First-principles data

| crystal | space group | case | method | remark | result | measured |
|---|---|---|---|---|---|---|
| GaAl2PAs2 | I-4m2 | (001)-plane biaxial strain: +1% | DFT-PBE | doubtful | εs 12.7 | - |
| ordered Ga0.5Al0.5N | P3m1 | (0001)-plane biaxial strain: +2% | PET-MAD-S 1.6 (machine-learned potential) | - | atomic volume 11.2 Å³ per atom | - |
| SbBN2 | C2/m | +2.4% biaxial strain in the (100) plane | B3LYP | - | calculated smallest valence-to-conduction band gap at the same k-point 1.906 eV | - |
| gallium monosulfide | P-6m2 | - | PBE+D3(BJ) | - | atomic volume 21.4 Å³ per atom | GaS (P63/mmc): volume 21.57 Å³/atom (diffraction) |
| GST-124 | - | atomically thin sheet | DFT (LDA) | doubtful | CBM depth below vacuum 4.56 eV | - |
| Fe4AsP | P21/m | spins ferromagnetic | DFT-PBE | - | atomic volume 12.1 Å³ per atom | - |
| ordered GeS0.125Se0.375Te0.5 | C2/m | - | optB88-vdW | - | formation energy from the elements -0.21 eV/atom | - |
| Cu3Ag3Sn2 | Pm | cell parameters taken from Au3Ag3Sn2 | DFT-PBEsol | doubtful | near-Fermi-level density of states (DOS, window half-width ≈ 0.2 eV) 0.348 states/eV per atom | - |
| AuCuPtSn | F-43m | - | DFT-PBE | - | atomic volume 16.9 Å³ per atom | - |
| aurous bromide | I4_1/amd | - | WC | - | calculated band gap 1.94 eV | - |
| Rb3MnO3 | P2_1/c | - | PBE+U | - | formation energy from the elements -1.66 eV/atom | - |
| SbAl | I4_1/amd | cell parameters taken from TiAl | DFT-r2SCAN | - | near-Fermi-level density of states (DOS, window half-width ≈ 0.2 eV) 0.393 states/eV per atom; Fermi velocity averaged over the Fermi surface 13.00 10⁵ m/s | - |
| LiBiZr2Se6 | Pmm2 | pressure: 1.5 GPa | PBE0 | - | calculated band gap 1.73 eV | - |
| ordered WGe0.25Si1.75 | Amm2 | - | MACE-MPA-0 (machine-learned potential) | without LO-TO splitting | ω_max(Γ) 398 1/cm | - |
| CuCr2Se4 | Fd-3m | - | DFT-r2SCAN | - | calculated band gap 0.00 eV | band gap 0 eV (spinel, metallic, no gap) |
| CoVSe4 | Cmmm | pressure: 10 GPa | DFT-r2SCAN | - | near-Fermi-level density of states (DOS, window half-width ≈ 0.2 eV) 0.555 states/eV per atom | - |
| ordered Mg0.5Zn0.5Cl2 | C2/m | (100)-plane biaxial strain: -1.6% | MACE-MPA-0+D3(BJ) (machine-learned potential) | - | lowest optical phonon frequency at Γ (imaginary shown as negative) 92.30 1/cm | - |
| Al2B4N3P3 | P3m1 | - | PBE+rVV10L | - | calculated band gap 0.00 eV | - |
| scandium orthoaluminate | C2/m | -3% strain along the [010] axis, no transverse cell relaxation | MACE-MPA-0 (machine-learned potential) | - | strain energy Es 10.32 meV/atom; uniaxial stress (+ tensile, − compressive) -10.71 GPa | - |
| K3Au3Sb2 | R-3m | +0.75% uniaxial strain along [0001] | HSE06@PBE | - | calculated band gap 1.56 eV | - |
| ordered In0.75Ga0.25As0.75Sb0.25 | Amm2 | - | DFT (LDA) | - | Hill-averaged shear modulus GH 27.47 GPa; Hill Young's modulus EH 70.90 GPa; Hill-averaged Poisson ratio 0.290; Vickers hardness (empirical model) 4.148 GPa; polycrystalline longitudinal sound velocity 4.045 km s⁻¹; transverse sound velocity vt of the polycrystalline aggregate 2.198 km s⁻¹ | - |
| ordered Y2Hf0.5Zr0.5O5 | Amm2 | (100)-plane biaxial strain: +2.25% | DFT-PBE | - | atomic volume 16.2 Å³ per atom | - |
| ordered Zn0.5Mg0.5Se0.5Te0.5 | P3m1 | - | DFT-PBE | - | formation energy from the elements -0.74 eV/atom | - |
| ordered In1.5Ga0.5O3 | R3 | - | DFT-PBEsol | - | atomic volume 11.9 Å³ per atom | - |